Simulation summary

Calculations on hexagonal Zr3Al [P-6m2, No. 187] with DFT-PBEsol yield a volume of 21.2 Å³ per atom. Experiment gives Zr3Al (Pm-3m) a volume of 21.18 Å³/atom (diffraction).
Calculations on triclinic thionyl fluoride [P1, No. 1] with HSE06+D3(BJ) yield a volume of 17.9 Å³ per atom.
With DFT (r2SCAN), we obtain for monoclinic Sn5C4Ge [Cm, No. 8] a volume of 18.1 Å³ per atom.
With DFT-PBEsol, we obtain for rhombohedral dihafnium nitride [R-3m, No. 166] a volume of 15.2 Å³ per atom.
Calculations on tetragonal ScSbO4 [I4_1/a, No. 88] with HISS yield a volume of 11.0 Å³ per atom.
Calculations on tetragonal CdMgLi2Sb2 [P-4m2, No. 115] with MACE-MPA-0 (machine-learned potential) yield a volume of 24.6 Å³ per atom.
With r2SCAN+rVV10, we obtain for orthorhombic Mo3C [Immm, No. 71] a volume of 13.2 Å³ per atom.
Calculations on ZnCd3SeS2Te [Cm] with DFT-PBEsol yield a volume of 26.2 Å³ per atom.